Simulation summary

τ-MnAl in No. 123, +1% uniaxial strain along [100]; DFT-PBEsol; volume 12.8 Å³/atom
TiIrRhCd in I-4m2, on the lattice of TiIrRhIn; DFT-PBEsol; lowest optical phonon at the zone centre (negative if imaginary) 126.6 cm⁻¹
ScTiZn4Al2 in P4/mmm; DFT-r2SCAN; density 5.456 g/cm³; mean distance to the nearest neighbour 2.705 Å; lattice constant a 4.494 Å; lattice constant c 6.153 Å; mean distance from the Zn site to its 14 nearest neighbours 2.904 Å
Li2PbF6 in P-31m; DFT-HSE06; calculated smallest direct gap 5.345 eV
Ba2Se2S in No. 2; TM; volume 32.3 Å³/atom
K2BaSrI6 in No. 146, -1% biaxial strain in the (0001) plane; DFT-r2SCAN; static dielectric constant 5.7
Al4NPSbAs in I-4; DFT-PBEsol (remark: doubtful); mean electronic relative permittivity 11.00; long-wavelength refractive index (mean over directions) 3.317
HfZr3Ta2Nb2Ge4 in No. 5; SevenNet-l3i5 (machine-learned potential); volume 18.7 Å³/atom
CdZn3SeTe3 in No. 160; r2SCAN+D4; static dielectric constant 10.3
PtBiTe in No. 31, +0.8% uniaxial strain along [001]; DFT-r2SCAN (remark: without LO-TO splitting); highest zone-center phonon 156 cm-1
CoSn in No. 11; optPBE-vdW; calculated band gap 0.00 eV [lab value: CoSn (P6/mmm): band gap 0 eV (metallic, no gap)]
Pt2Si in I4/mmm, +2.4% biaxial strain in the (100) plane, other dimensions held; DFT-r2SCAN; density of states within about 0.2 eV of the Fermi level 0.240 states/eV per atom; mean Fermi velocity 11.19 10⁵ m/s; energy relative to the unstrained cell 24.74 meV/atom; mean in-plane stress, positive in tension 10.01 GPa